Crystal  Symmetry  System  Theory  Remark  Result  expt.
ZB AsGa  -  4 GPa  DFT (r2SCAN)  -  computed minimum direct energy gap 1.367 eV  AsGa (F-43m) at ambient pressure: band gap = 1.35 eV (direct)
BiCl6Cs2Na  #225  -  PET-OMat-S+D3(BJ) (machine-learned potential)  -  ΔEf -1.9 eV atom⁻¹  -
griceite (FLi)  -  3 GPa  WC  -  volume 8 Å3/atom  FLi (Fm-3m) at ambient pressure: volume = 8.17 Å³/atom (diffraction)
AlCd2Zr  #225  -  DFT (PBEsol)  -  average DOS within approximately ±0.2 eV of the Fermi level 0.923 states/eV per atom; average Fermi velocity 3.886 10⁵ m/s; intraband plasma frequency ωp (isotropic average) 5.362 eV; direction-averaged ρλ 8.920 10⁻¹⁶ Ω m²  -
cubic Laves phase CaIr2  -  -  DFT (PBEsol)  -  average DOS within approximately ±0.2 eV of the Fermi level 0.953 states/eV per atom; VRH shear modulus G 68.76 GPa; Young's modulus (Voigt–Reuss–Hill average) 183.7 GPa; elastic stiffness constant C11 255.0 GPa; elastic stiffness constant C12 152.1 GPa; elastic stiffness constant C44 83.51 GPa  -
PdTe2  #164  0.5 GPa  DFT (PBEsol)  without LO-TO splitting  highest Γ-point phonon frequency 186 cm⁻¹  -
marcasite-type As2Ru  #58  -  rSCAN  -  harmonic mean of the directional hole effective masses 0.288 m_0  -
C2HfZr  #123  -  DFT (r2SCAN)  -  lowest optical phonon frequency at Γ (imaginary shown as negative) 179.3 cm⁻¹; basal-plane resistivity due to electron-phonon scattering at 300 K 16.82 μΩ cm; e-ph resistivity at 300 K (I ∥ c) 15.34 μΩ cm; electron-phonon interaction constant lambda 0.183; average distance an electron travels between collisions at 300 K 23.16 nm  -
CrMo  #221  -  WC  -  average DOS within approximately ±0.4 eV of the Fermi level 0.698 states/eV per atom  -
AgCu2Ir  #156  -  DFT (PBEsol)  -  direction-averaged ρλ 7.720 10⁻¹⁶ Ω m²; product of resistivity and electron mean free path in the ab plane 6.551 10⁻¹⁶ Ω m²; (ρλ)_c 12.00 10⁻¹⁶ Ω m²; Hill-averaged Poisson ratio 0.346; polycrystalline longitudinal elastic wave velocity vl 4.659 km s⁻¹; transverse elastic wave velocity in the polycrystal 2.260 km s⁻¹  -
Br2KLi  #123  -  DFT (PBEsol)  -  electron effective mass m* 0.38 m_0  -
c-BN  -  +1.5% axial strain in the [110] direction  DFT (PBEsol)  without LO-TO splitting  highest Γ-point phonon frequency 1050 cm⁻¹  unstrained BN (F-43m): highest zone-centre phonon = 1054 cm⁻¹
Sr2NCl  R-3m  -  DFT (PBEsol)  -  incompressibility 53 GPa  -
hcp Mg  #194  -  DFT (PBEsol)  -  electron-phonon resistivity at 300 K 4 μΩ cm  resistivity = 4.45 μΩ cm (hexagonal, 298 K)
MgO4S  #82  -  DFT (PBEsol)  -  VRH shear modulus G 7.77 GPa; Young's modulus (Voigt–Reuss–Hill average) 18.85 GPa; elastic stiffness constant C11 28.08 GPa; elastic stiffness constant C12 -5.98 GPa; elastic stiffness constant C13 8.67 GPa  -
AlBN2  #115  -  DFT (PBEsol)  -  volume 8 Å3/atom  -
PtRhRu2  #139  -  DFT (PBEsol)  -  elastic stiffness constant C13 224.3 GPa; elastic stiffness constant C33 506.0 GPa; elastic stiffness constant C44 237.3 GPa; intraband plasma frequency ωp (isotropic average) 8.889 eV; basal-plane Drude plasma energy ħω_p 8.853 eV; ħω_p,c 8.962 eV  -
CdZn2SSe2  I-4m2  -  DFT (PBEsol)  -  electron effective mass m* 0.10 m_0  -
GePtZr  #216  -  DFT (LDA)  -  harmonic mean of the directional hole effective masses 0.403 m_0; VRH shear modulus G 67.34 GPa; Young's modulus (Voigt–Reuss–Hill average) 178.1 GPa; elastic stiffness constant C11 234.1 GPa; elastic stiffness constant C12 133.6 GPa  -
CuAl2-type NiTa2  -  -  DFT (PBEsol)  -  (ρλ)_c 8.386 10⁻¹⁶ Ω m²  -
zinc-blende GaP  F-43m  at 1.5 GPa  DFT (PBE)  -  harmonic mean of the directional hole effective masses 0.219 m_0  GaP (F-43m) at ambient pressure: hole mass = 0.5 m_e (mean value)
AgAl3  P-6m2  -  DFT (r2SCAN)  -  product of resistivity and electron mean free path in the ab plane 8.060 10⁻¹⁶ Ω m²; (ρλ)_c 8.096 10⁻¹⁶ Ω m²  -
α-C2La  -  -  DFT (r2SCAN)  -  average DOS within approximately ±0.2 eV of the Fermi level 0.322 states/eV per atom; average Fermi velocity 7.549 10⁵ m/s  -
CaF2-type NiSi2  -  5 GPa  CHGNet 0.3.0 (machine-learned potential)  -  volume 13 Å3/atom  NiSi2 (Fm-3m) at ambient pressure: volume = 13.17 Å³/atom (diffraction)
AlAs3BGa  #156  -  GW (G0W0 from PBE)  -  computed minimum direct energy gap 0.874 eV  -
MoTaW2  #216  -  DFT (PBEsol)  -  a 6.346 angstrom; mass per unit volume 16.75 g/cm3; mean nearest-neighbour distance 2.748 angstrom  -
rutile-type H2Mg  -  +0.5% axial strain in the [110] direction  DFT (PBEsol)  -  computed band-gap energy 3.5 eV  -
half-Heusler NiSbY  -  -  DFT (PBEsol)  -  lowest optical phonon frequency at Γ (imaginary shown as negative) 173.0 cm⁻¹; direction-averaged lattice contribution to the thermal conductivity at 300 K 9.616 W/(m K); isotropic average of the lattice thermal conductivity tensor at 300 K in the absence of isotopic disorder 9.877 W/(m K)  thermal conductivity = 2.3 W/(m K) (300 K, lattice part)
MgO2Zn  #166  ε = +1.6% along [1-100], all other strain components zero  rigid-ion Morse (force field)  -  lowest optical phonon frequency at Γ (imaginary shown as negative) 180.3 cm⁻¹  -
hexagonal K3Sb  -  -  DFT (PBEsol)  -  incompressibility 13 GPa  -
ScCuS2  P3m1  -  GLLB-SC  -  harmonic mean of the directional hole effective masses 0.556 m_0  -
scheelite-type BaWO4  I41/a  -  DFT (PBEsol)  -  incompressibility 63 GPa  bulk modulus = 57 GPa